Ta5Be12Bi28 (space group P3m1); r2SCAN; mean atomic volume: 26.7 Å³ per atom
Li2In4AlAs3Se4 (space group I-4m2), (101) surface; r2SCAN+rVV10; surface energy σ: 0.67 J m-2
O1-NiO2; r2SCAN+U; density ρ: 4.89 g/cm3
MoCr2C (space group Cmcm); phonons alone in r2SCAN, at 300 K; electronic mean free path ℓ at room temperature from r²SCAN, with any spin–orbit coupling correction included: 2.5 nm; electron-phonon resistivity ρe-ph at room temperature: 47.24 uOhm cm
CaRe2Ge2 (space group I4/mmm); r2SCAN; mean atomic volume: 18.2 Å³ per atom
Li2MgGeO4 (space group Pmn21); r2SCAN; mean atomic volume: 10.7 Å³ per atom
CoTiTa2O8 (space group Cmmm); r2SCAN+U; bulk modulus K: 214 GPa
TaSe5 (space group Cmcm), (021) surface; r2SCAN+rVV10; surface energy σ: 0.15 J m-2
Cu3Hg2Ga3Ge4Te16 (space group P-4); r2SCAN; calculated min. direct gap: 0.56 eV
KPS2 (space group Cc); DD-r2SCANH; calculated band gap Eg: 4.26 eV
rhombohedral BaTiO3; r2SCAN (remark: without LO-TO splitting); ω_max(Γ): 544 cm⁻¹ [measured: highest zone-centre phonon 522 cm⁻¹ (single crystal, Raman scattering)]
NaLiPbSnBi6 (space group R3m); a learned potential, on a structure that the potential relaxed and DFT didn't; volume of the MLFF-optimized structure without DFT optimization: 31.18 Å³ per atom; ΔEf with both energy and relaxation from an ML potential instead of DFT: -0.113 eV/atom; energy relative to competing phases from a machine-learning potential, on a geometry optimized with the potential but not with DFT: 51 meV atom⁻¹
CuBe4AlO6 (space group R-3m), temperature: 300; r2SCAN+U; phonon thermal conductivity κph in the direction where it is highest, from the Boltzmann equation with r2SCAN+U at room temperature: 127.33 W/m·K; orientation-averaged κph at room temperature with all elements monoisotopic (Boltzmann transport, r2SCAN with a Hubbard U correction): 101.72 W/m·K; four-phonon scattering fraction for heat-carrying modes at room temperature from the Boltzmann transport equation with r2SCAN+U: 5.5 %; phonon mean free path at 50% cumulative lattice thermal conductivity at room temperature (BTE, r2SCAN+U): 52.9 nm; r2SCAN+U phonon thermal conductivity in the a direction at room temperature from Boltzmann transport theory: 127.33 W/m·K; lattice contribution to the thermal conductivity along b at room temperature (Peierls–Boltzmann equation, r2SCAN with a Hubbard U correction): 127.33 W/m·K
CaPt3O6 (space group Immm); HSE06; calculated band gap Eg: 1.14 eV
Y8CoAl7W8O48 (space group P1), (110) surface, no spin; r2SCAN+rVV10 (remark: may be polar); surface energy σ: 1.72 J m-2
Zn6Mn5Ge3N14 (space group P3); r2SCAN, at 300 K with vibrations; r2SCAN volume at room temperature including vibrational effects: 11.44 Å³ per atom
MgZn7O8 (space group P3m1), (11-20) surface; r2SCAN; surface energy σ: 1.21 J m-2
Nb3Mo3AlSi (space group R3); r2SCAN; net magnetization: 0.00 μB per atom
Pb3As2 (space group R-3m); G₀W₀@r2SCAN; τe at 2 eV (G₀W₀): 11.4 fs; mean free path for inelastic scattering of 2 eV electrons at the G0W0 level: 13.6 nm; mean free path for inelastic scattering of 5 eV electrons at the G0W0 level: 2.1 nm; τh at 2 eV (G₀W₀): 13.7 fs; G0W0 hole inelastic mean free path at 2 eV: 9.7 nm
alpha-Zn3P2 (space group P42/nmc), (201) surface; r2SCAN (remark: perhaps lowered by a distortion); surface energy σ: 0.59 J m-2
SmAl2C2 (space group P63/mmc); r2SCAN; width of the transparency window above the lowest plasmon: 0.16 eV; chroma C*: 5; CIE 1976 lightness (L*): 66; CIE a*: -5; b* value: 1; plasma energy (minimum over polarisation directions): 0.72 eV
LiTaIrAl (space group F-43m); r2SCAN; rigidity modulus: 109 GPa; elastic modulus: 275 GPa
AgGaSi2P4 (space group I-42m); HSE06+D3; E_f: -0.19 eV/atom
GaAl3 (space group R-3m), spin-orbit: if heavy; isotropic Eliashberg theory in r2SCAN; isotropic Eliashberg Tc: 2.0 K
Sr7Mn4O15 (space group P21/c); r2SCAN+U; mean atomic volume: 13.1 Å³ per atom
Ti2SiN (space group P63/mmc), temperature: 300; r2SCAN (remark: without scattering by electrons; metallic, and in good metals electrons carry most of the heat; the lattice part leaves out scattering by electrons, so may be too high); phonon thermal conductivity κph in the direction where it is highest, from the Boltzmann equation with r2SCAN at room temperature: 25.18 W/m·K; lattice contribution to the thermal conductivity at room temperature (directional average, single isotope per element, r2SCAN + BTE): 22.78 W/m·K; r2SCAN phonon thermal conductivity in the a direction at room temperature from Boltzmann transport theory: 20.79 W/m·K; lattice contribution to the thermal conductivity along b at room temperature (Boltzmann transport, r2SCAN meta-GGA): 20.79 W/m·K; lattice thermal conductivity along the c axis at room temperature (BTE, r2SCAN): 25.18 W/m·K
MnV5O12 (space group C2/m); PBEsol+U; ε_inf: 13.63; lowest optical phonon frequency ω_opt(Γ): -289 cm⁻¹; highest optical phonon frequency for q → 0 including the nonanalytic term: 954 cm⁻¹; maximum refractive index n over all polarization directions: 4.68
PtBe4Al (space group F-43m); r2SCAN; net magnetization: 0.00 μB per atom
SrHfV2O8 (space group C2/c); r2SCAN+U; rigidity modulus: 33 GPa; elastic modulus: 82 GPa
K2TaSbO6 (space group Fm-3m); a fit to the RPA's screening (on r2SCAN's bands); screening parameter μ: 1.44 Å⁻¹
B2CS (space group I-42d); r2SCAN; lattice thermal conductivity along the c axis at room temperature (BTE, r2SCAN): 146.69 W/m·K
M-Nb2O5 (space group I4/mmm); HSE06; calculated min. direct gap: 3.29 eV [measured: Nb2O5 (orthorhombic, Pbam): band gap 3.5 eV]